Crystal & Space group & Case & lab value & Functional & Result \\
\hline
Nb2Ni2GeSi & P4mm & Ti substituting for Nb (next to 4 Ge, 4 Nb, 4 Ni and 1 Si), 1 in 8 & - & optB88-vdW & DOS within ~0.4 eV of EF 0.739 states/eV per atom \\
platinous sulfide & Fm3̄m, No. 225 & - & - & BEEF-vdW & DOS within ~0.4 eV of EF 0.506 states/eV per atom; arithmetic mean of the Voigt and Reuss shear moduli 32.88 GPa; Young's modulus E in the Hill approximation 91.21 GPa; elastic stiffness c11 234.4 GPa; elastic stiffness c12 84.67 GPa; elastic stiffness c44 17.54 GPa \\
Hf3TiPd2 & P4mm & - & - & DFT-PBEsol & DOS within ~0.4 eV of EF 0.686 states/eV per atom \\
Pd₃Pt₄Si₈Ti & Pm, No. 6 & - & - & optPBE-vdW & DOS within ~0.4 eV of EF 0.383 states/eV per atom \\
Fe₂Ta₅Ti & P4̄m2, No. 115 & - & - & r2SCAN+rVV10 & DOS within ~0.4 eV of EF 0.814 states/eV per atom \\
L12 Fe₃Ge & - & - & ordered moment = 2.2 μB (for Fe, by magnetisation measurements) & HISS & DOS within ~0.4 eV of EF 0.265 states/eV per atom; spin polarization around the Fermi energy -11.94 %; max. atomic spin moment ms 2.968 μB \\
MgIn2VO6 & R3 & neutral Mg-on-In antisite (site 2 of 2), 40-atom cell & - & BLYP & DOS within ~0.4 eV of EF 0.270 states/eV per atom; spin polarization around the Fermi energy 79.42 %; total spin moment per cell 2.999 μB; max. atomic spin moment ms 0.848 μB \\
Pt₂Se₄Te₂V & C2/m, No. 12 & neutral Cu at an interstitial site (Cuᵢ), 27 atoms per supercell & - & r2SCAN+D3(BJ)-ATM & DOS within ~0.4 eV of EF 0.316 states/eV per atom; spin polarization around the Fermi energy 32.55 %; total spin moment per cell 5.409 μB; max. atomic spin moment ms 1.796 μB \\
pentamolybdenum trisilicide & C2/c, No. 15 & substitutional Li on the Si site (Li(Si)) (next to 8 Mo and 2 Si), sublattice concentration 1/12 & - & DFT-HSE06 & DOS within ~0.4 eV of EF 0.442 states/eV per atom \\
Pd₂SSeTe₂ & - & substitutional Cl on the Se site (Cl(Se)) in a sheet, sublattice concentration 1/4 & - & optB88-vdW & DOS within ~0.4 eV of EF 0.452 states/eV per atom \\
Ba₂In₃SnZn₄ & P4̄m2, No. 115 & substitutional Li on the Zn site (Li(Zn)) (site 2 of 3), sublattice concentration 1/16 & - & DFT-HSE06 & DOS within ~0.4 eV of EF 0.370 states/eV per atom \\
Co₃Ni₂RuTa₂ & Cmmm, No. 65 & - & - & r2SCAN+rVV10 & DOS within ~0.4 eV of EF 0.474 states/eV per atom; spin polarization around the Fermi energy -53.09 %; max. atomic spin moment ms 1.122 μB; mixing enthalpy with respect to Cmmm Ta₂RuCo₅ and Cmmm Ta₂RuNi₅ -44.62 meV per atom \\